| Formula | Symmetry | System | lab value | Theory | Remark | Result |
|---|---|---|---|---|---|---|
| tetragonal silicon(IV) sulfide(110) slab | - | thickness t = 10.0 Å | - | GGA-PBEsol | - | electron affinity 4.33 eV |
| ordered Nb₀.₅Ta₀.₅O₂ | Cm, no. 8 | freestanding sheet, 2 ML | - | PBE+D3(BJ) | - | work function 6.88 eV |
| In₉AlGa₂Te₃Se₉ | P31m, no. 157 | - | - | PET-OMAD-S+D3(BJ) (machine-learned potential) | - | energy of mixing from In3GaTeSe3 and In3AlTeSe3 in the P3m1 structure -0.042 meV/atom |
| magnesium monoxide(001) slab | Pm3̄n, no. 223 | thickness t = 9.4 Å | MgO (Fm-3m): surface energy = 1.15 J/m² ((001) face, extrapolated to 0 K) | SevenNet-l3i5 (machine-learned potential) | - | surface energy 2.13 J/m² |
| rutile molybdenum(IV) oxide(100) slab | P4₂/mnm, no. 136 | thickness t = 4.7 Å | - | GGA-PBE | - | net moment 0.51 μB per atom |
| MoSSe | P3̄m1, no. 164 | freestanding sheet, 3 ML | - | HSE03 | doubtful | electron affinity 3.80 eV |
| ordered Sn₀.₅Ge₀.₅SeS | P2/m, no. 10 | - | - | HSE06 hybrid DFT | - | calculated band gap 0.86 eV |
| ordered TlGaSe₁.₅Te₀.₅ | R3m, no. 160 | Sb_Se (site 3 of 3), doped with 8.33% antimony | - | DFT-LDA | - | calculated gap between filled and empty levels 0.000 eV |
| Sr2ZrRuO6 | I4/m | - | - | r2SCAN meta-GGA | - | density of states within about 0.4 eV of the Fermi level 0.253 states/eV per atom; spin polarisation near the Fermi level -99.69 %; largest spin moment on one atom 1.462 μB |
| Pt2SSe2Te | P3m1 | sheet, 2 layers | - | PBE+D3(BJ) | - | cleavage energy 0.79 J/m² |
| Ca₂SnHfO₆ | P4mm, no. 99 | - | - | GGA-PBE | - | volume 13.9 Å³ per atom |
| B2 ruthenium monoaluminide | Pm3̄m, no. 221 | - | volume = 13.39 Å³/atom (diffraction) | revTPSS | - | volume 13.2 Å³ per atom |
| Ni2InSn | Fm-3m | (110) surface, 4.5 Å film | - | vdW-DF-C09 | - | work function 4.44 eV |
| YInV₂O₈ | I4̄, no. 82 | - | - | GGA-PBEsol | - | calculated band gap 1.99 eV |
| GeSi₅(112̄0) slab | P3m1, no. 156 | 7.8 Å slab, dangling bonds saturated with H | - | HSE06@PBE | - | calculated smallest direct gap 1.872 eV |
| ordered Zn₀.₅Hg₀.₅Te(112̄0) slab | R3m, no. 160 | thickness t = 6.8 Å | - | PBEsol+D3(BJ) | - | electron affinity 4.07 eV |